Simulation summary

monoclinic Ca₂MnV₃O₆ in C2/m, #12 was studied in DFT-HSE06, where its calculated lowest direct bandgap equals 2.85 eV.
BiSi2O4 in P2221 was studied in r2SCAN+rVV10 (remark: without spin-orbit coupling), where its calculated bandgap energy equals 0.00 eV.
OsSbTe in P21/c was studied in G0W0 from r2SCAN (with r2SCAN's spin-orbit coupling added), where its calculated minimum direct band gap (G0W0+SOC) equals 1.48 eV and its calculated G0W0+SOC direct–fundamental gap difference equals 0.22 eV.
tetragonal ordered GaAs₀.₈P₀.₂ in P-4m2, #115 was studied in r2SCAN+rVV10, where its mean atomic volume equals 22.0 A^3/atom.
tetragonal Mn₄AlSnGe in P4/nmm, #129 was studied in DFT-r2SCAN, where its mean atomic volume equals 15.8 A^3/atom.
Within DFT-r2SCAN, monoclinic Y₂Ti₃B₂ in P2₁/c, #14 is found to have a crystallographic density D_x of 4.54 g/cm^3, an energy relative to competing phases of 56 meV/atom, an E_coh of 5.41 eV atom⁻¹ and a density of states at the Fermi level of 0.56 per eV per atom.
NiAlGe2 in P-3m1 was studied in DFT-r2SCAN, where its crystallographic density D_x equals 5.56 g/cm^3, its energy relative to competing phases equals 26 meV/atom, its E_coh equals 4.31 eV atom⁻¹ and its density of states at the Fermi level equals 0.20 per eV per atom.
Measurements on Bi2S3 (Pnma) find a volume of 25.11 Å³/atom (diffraction). Within r2SCAN+rVV10, Bi2S3 in R-3m is found to have a mean atomic volume of 26.2 A^3/atom.
Within DFT-r2SCAN, cubic Os₂VGe in Fm-3m, #225 is found to have a largest atom-resolved magnetic moment of 1.00 Bohr magnetons, a μ_0M of 0.22 T, a magnitude of the spin polarisation P at the Fermi energy of 97 % and an energy gain of the FM state over the most stable alternative spin configuration of 12 meV per magnetic atom.
tetragonal AgAs₂P in I-42d, #122 was studied in r2SCAN+rVV10, where its magnetic moment equals 0.00 Bohr magnetons per atom.
Within r2SCAN+U+rVV10, trigonal NiRuCl₆ in P-31c, #163 is found to have a mean atomic volume of 22.2 A^3/atom.
CoRhBi2 in P-3m1 was studied in r2SCAN+rVV10, where its ΔH_f equals 0.05 eV atom⁻¹.
Within DFT-r2SCAN, tetragonal NiPdSi in P4/nmm, #129 is found to have a crystallographic density D_x of 8.51 g/cm^3, an energy relative to competing phases of -42 meV/atom, an E_coh of 5.12 eV atom⁻¹ and a density of states at the Fermi level of 0.13 per eV per atom.
Hf(CO3)2 in P21/c was studied in r2SCAN+rVV10, where its mean atomic volume equals 12.2 A^3/atom.
Within DFT-r2SCAN, orthorhombic Sc₃O₄ in Cmcm, #63 is found to have a mean atomic volume of 11.1 A^3/atom.
Within DFT-r2SCAN, hexagonal Ti₃Mn₃Si₂As in P-62m, #189 is found to have a magnetic moment of 0.90 Bohr magnetons per atom.